DFT results

Crystal  Symmetry  Case  Method  Result  measured
C  #227  -  r²SCAN  bulk modulus 451 GPa  bulk modulus 442 GPa (diamond, ultrasonic measurement)
In2GaAl3N6  #8  -  HSE06@PBE  calculated band gap 2.88 eV  -
InGaCuO4  #160  uniaxial [11-20] strain of +0.75%  GGA-PBE  density of states within about 0.2 eV of the Fermi level 0.290 states/eV per atom; spin polarisation near the Fermi level -89.08 %; largest spin moment on one atom 0.617 μB; energy relative to the unstrained cell 0.124 meV/atom; uniaxial stress, positive in tension 0.607 GPa  -
WSnMo2Te8  #156  -  rev-vdW-DF2  energy of formation -0.11 eV per atom  -
Ga4PAsSb2  #8  -1% isotropic strain within the (001) plane  MACE-MPA-0 (machine-learned potential)  energy relative to the unstrained cell 1.556 meV/atom; mean in-plane stress, positive in tension -0.980 GPa  -
MgMnOS  #8  -  B3LYP  calculated band gap 2.14 eV  -
SnO2  #141  at the lattice parameters of TiO2  GGA-PBEsol  lowest optical phonon at the zone centre (negative if imaginary) 81.45 cm⁻¹; mean electronic relative permittivity 3.560; long-wavelength refractive index (mean over directions) 1.887; birefringence (extraordinary less ordinary index) 0.031  unstrained SnO2 (P42/mnm): refractive index 2.1; unstrained SnO2 (cassiterite (rutile), P42/mnm): size of the birefringence 0.097 (at 589 nm); unstrained SnO2 (rutile, P42/mnm): electronic permittivity 3.92 (low temperature)
In6P3As2Sb  P-4m2  -3.6% uniaxial strain along [110]  PBE+D3(BJ)  calculated band gap 0.00 eV  -